Simulation summary

- MnFeNi2P2 (space group Pmn21): PET-OMat-S (machine-learned potential) shear modulus (VRH average) 64.43 GPa, polycrystalline Young's modulus (Hill) 172.8 GPa
- monoclinic KNaH4N2 (space group Pm, No. 6), at 3 GPa: PW91 calculated smallest valence-to-conduction band gap at the same k-point 2.482 eV
- orthorhombic InGaAl2Sb4 (space group Pmm2, No. 25): DFT-LDA volume per atom 29.4 A^3/atom
- gray tin (Sn): DFT (PBE) theoretical Vickers hardness (Hv, empirical model) 3.095 GPa, polycrystalline longitudinal elastic wave velocity vl 3.433 km/s, transverse wave speed cT in a polycrystalline solid 1.956 km/s, elastic-constant Debye temperature TD 194.6 K [measured: Debye temperature 210 K (gray, calorimetric, low-temperature limit); Sn (I41/amd): longitudinal speed of sound 3300 m/s (293 K), transverse speed of sound 1.67 km/s (polycrystal, 295 K); Sn (phase not stated): microindentation hardness 7.1 kgf/mm² (projected-area hardness from both Knoop diagonals, 0.98 N load, high-purity metal, Knoop indenter)]
- rhombohedral Mg2GeSiO6 (space group R3, No. 146): rigid-ion Morse (force field) volume per atom 9.6 A^3/atom
- rhombohedral Y2O3 (space group R-3c, No. 167): HSE03 calculated smallest valence-to-conduction band gap at the same k-point 5.861 eV [measured: Y2O3 (Ia-3): band gap 5.8 eV]
- Zr3Si3N8 (space group P31c): PET-OMAD-S (machine-learned potential) lowest zone-center optical phonon frequency (negative if imaginary) 74.24 1/cm
- Pt3In2 (space group P63/mmc), -1.5% uniaxial strain along [0001]: PET-OMAD-S (machine-learned potential) volume per atom 18.3 A^3/atom
- orthorhombic KScHf2O6 (space group Amm2, No. 38), at 15 GPa: PET-MAD-S 1.6 (machine-learned potential) volume per atom 12.6 A^3/atom
- orthorhombic RuVO4 (space group Cmmm, No. 65), -0.5% biaxial strain in the (001) plane: DFT-LDA D(E) averaged from about 0.2 eV below to about 0.2 eV above EF 0.592 states/eV per atom
- trigonal ordered Ga0.75Al0.25As (space group P3m1, No. 156): DFT (PBEsol) lowest zone-center optical phonon frequency (negative if imaginary) 47.21 1/cm
- tetragonal Fe5Co6Pt2Ni (space group P4mm, No. 99), +3% uniaxial strain along [110]: EAM (force field) volume per atom 11.6 A^3/atom